Computed values

Q: What does evGW0@r2SCAN give for VPO5 (P42/mbc) (-1% uniaxial strain along [001])?
A: The computed smallest direct gap is 4.485 eV.

Task: estimate the MACE-MPA-0 (machine-learned potential) result for AuGa (P2₁/m).
Answer: mean atomic volume 18.4 Å^3/atom
As measured, AuGa (Pnma) has a volume of 17.14 Å³/atom (diffraction).

Task: estimate the rVV10 result for C2H12Ga2N2 (P21/c) (at 2 GPa).
Answer: mean atomic volume 8.4 Å^3/atom

Q: What does DFT-r2SCAN give for BaSb (C2/m)?
A: The DOS within ~0.2 eV of EF is 0.147 states/eV per atom, the ΔE (vs. P6̄2m phase) is 53.63 meV atom⁻¹ and the mean Fermi speed is 2.531 10⁵ m/s.

Task: estimate the DFT-r2SCAN result for Cu₃ZnAl₂ (Immm).
Answer: DOS within ~0.4 eV of EF 0.168 states/eV per atom

Task: estimate the SG4 result for Ta3B2 (P4/mbm) (-4.5% biaxial strain in the (110) plane).
Answer: mean atomic volume 11.7 Å^3/atom

Q: What does r2SCAN+D3(BJ) give for C20H8S2 (P21/c)?
A: The computed smallest direct gap is 2.048 eV.

Q: What does DFT-HSE06 give for K₂ZrTaS₆ (Fm3̄m) (remark: without LO-TO splitting)?
A: The highest phonon wavenumber at q = 0 (without LO–TO splitting) is 474 cm-1.